First-principles data

When TiPtSi2 in Pmn21 (-2% biaxial strain in the (100) plane) is calculated with DFT-PBE, the electronic DOS in a window of about ±0.2 eV centered on the Fermi energy is 0.464 states/eV per atom, the total energy per atom referenced to zero strain is 7.531 meV atom⁻¹ and the ⟨σ∥⟩ (tension positive) is -4.193 GPa.

We ran SevenNet-l3i5 (machine-learned potential) on Na2Ag3Cl5 (sodium silver chloride) in C2/m, monoclinic (under biaxial strain of -1% in the (100) plane) and found that its average volume per atom is 22.4 Å^3/atom.

We ran PET-MAD-S 1.6 (machine-learned potential) on D023 Al3Hf (under biaxial strain of +2.25% in the (100) plane) and found that its total energy per atom referenced to zero strain is 10.55 meV atom⁻¹ and its ⟨σ∥⟩ (tension positive) is 4.419 GPa.

When PdCoB in Fmmm is calculated with DFT-PBEsol, the electronic DOS in a window of about ±0.2 eV centered on the Fermi energy is 0.909 states/eV per atom, the near-EF spin polarization is -50.01 % and the highest spin moment of any atom is 1.097 Bohr magnetons.

We ran DFT-PBEsol on HfTaMoSi6 in P2 (+2.4% biaxial strain in the (100) plane) and found that its calculated band gap Eg is 0.00 eV.

When ZrMn6Al3As3 (zirconium manganese aluminum arsenide) in P-6m2, hexagonal is calculated with DFT-PBEsol, the total magnetic moment per atom is 0.89 μB/atom.

When 2H-GaP is calculated with DFT-PBE, the average volume per atom is 20.9 Å^3/atom. When GaP (F-43m) is measured, the volume is 20.24 Å³/atom (diffraction).

When diamond cubic Si in Fd-3m, cubic is calculated with DFT (LDA), the average volume per atom is 19.8 Å^3/atom. When Si (Fd-3m) is measured, the volume is 20.02 Å³/atom (298 K, diffraction).

We ran DFT-PBEsol on HfTiIr2Si4 (hafnium titanium iridium silicide) in Pm, monoclinic (under biaxial strain of +2% in the (001) plane) and found that its calculated band gap Eg is 0.00 eV.

When CsMnP in P4/nmm (no spin) is calculated with PW91 (remark: doubtful: it includes the strain energy of another functional's geometry), the energy difference ΔE with respect to the ferromagnetically initialised state is 186.4 meV per Mn atom.

When AgYS2 (silver yttrium sulfide) in R-3m, rhombohedral is calculated with DFT-PBEsol, the B0 is 78 GPa.

When TaNb2C3 (tantalum niobium carbide) in P-3m1, trigonal (uniaxial strain ε = +2.4% along [0001]) is calculated with DFT-PBE, the avg. transverse strain εT is -0.597 %.

When C2FeN2S2 in P-1, triclinic (under biaxial strain of -1.6% in the (001) plane) is calculated with optB88-vdW, the total magnetic moment per atom is 0.00 μB/atom.

When vacancy-ordered double perovskite K2TiCl6 in Fm-3m is calculated with DFT (LDA) (remark: doubtful), the harmonic mean of the directional hole effective masses is 1.115 m₀.

When CoNi3Si8 in P4/mmm (+1.12% shear strain between [110] and [001]) is calculated with GFN1-xTB (tight binding) (remark: doubtful: it relaxed to a cell whose proportions differ from the given one's by over 8%), the total energy per atom referenced to zero strain is 0.106 meV atom⁻¹ and the shear stress τ is 0.213 GPa.

We ran DFT-r2SCAN on Ni3Si (nickel silicide) in Pm-3m, cubic (under biaxial strain of +2% in the (001) plane) (remark: doubtful) and found that its electronic DOS in a window of about ±0.2 eV centered on the Fermi energy is 0.463 states/eV per atom.

We ran DFT (LDA) on rutile GeO2 in P42/mnm (+2% uniaxial strain along [001]) and found that its CBM effective mass is 0.22 m₀.

When phenacite-type Ge3N4 (under biaxial strain of +1% in the (0001) plane, other dimensions fixed) is calculated with PET-OMAD-S (machine-learned potential), the total energy per atom referenced to zero strain is 3.375 meV atom⁻¹ and the ⟨σ∥⟩ (tension positive) is 4.277 GPa.

When S2Se2TiZr in P-3m1, trigonal is calculated with MACE-MPA-0 (machine-learned potential) (remark: doubtful: it includes the strain energy of another functional's geometry), the E_f is -1.27 eV atom⁻¹.

We ran PET-MAD-S 1.6 (machine-learned potential) on Zn4Se3Te in Cm and found that its average volume per atom is 24.2 Å^3/atom.

We ran DFT (LDA) on wurtzite AlN in P63mc (-0.75% biaxial strain in the (0001) plane) and found that its total energy per atom referenced to zero strain is 1.719 meV atom⁻¹ and its ⟨σ∥⟩ (tension positive) is -3.624 GPa.

When Zr2SnHfO8 (zirconium tin hafnium oxide) in I-42m, tetragonal is calculated with DFT-PBE, the harmonic mean of the directional hole effective masses is 1.600 m₀.

When monoclinic Cu2S3Sn (under biaxial strain of +0.8% in the (100) plane) is calculated with MACE-MPA-0 (machine-learned potential), the total energy per atom referenced to zero strain is 0.973 meV atom⁻¹ and the ⟨σ∥⟩ (tension positive) is 0.947 GPa.

When ThReB4 (thorium rhenium boride) in Cmmm, orthorhombic (under biaxial strain of -1% in the (001) plane) is calculated with MACE-MPA-0 (machine-learned potential), the average volume per atom is 11.0 Å^3/atom.

When TiV2NbO8 (titanium vanadium niobium oxide) in Pmmm, orthorhombic (pressure: 20 GPa) is calculated with DFT-PBE, the calculated band gap Eg is 0.00 eV.

We ran DFT-PBEsol on CNbSiTa in R3m, rhombohedral (pressure: 10 GPa) and found that its electronic DOS in a window of about ±0.2 eV centered on the Fermi energy is 0.656 states/eV per atom and its mean Fermi speed is 5.169 10⁵ m/s.

When SrBaHf2O6 in P4/mmm is calculated with PBEsol+U (remark: doubtful), the harmonic mean of the directional hole effective masses is 1.231 m₀.

When Co3PdPt2 in P3m1 is calculated with EAM (force field), the B0 is 211 GPa.

When TiReSi (titanium rhenium silicide) in P-62m, hexagonal (uniaxial strain ε = +2% along [0001]) is calculated with DFT-PBE (remark: without LO-TO splitting), the ω_max(Γ) is 467 cm-1.

We ran MACE-MPA-0 (machine-learned potential) on the Ni-Ag compound NiAg3 in P4/mmm, tetragonal (-1.5% uniaxial deformation along [110], cell otherwise fixed) and found that its total energy per atom referenced to zero strain is 1.490 meV atom⁻¹ and its longitudinal stress in uniaxial tension (+) or compression (−) is -1.993 GPa.

When C4GeSi4Sn in P3m1, trigonal is calculated with DFT-PBEsol, the E_f is 0.23 eV atom⁻¹.

We ran DFT-PBE on Fe2CoNi in P4/mmm and found that its E_f is 0.01 eV atom⁻¹.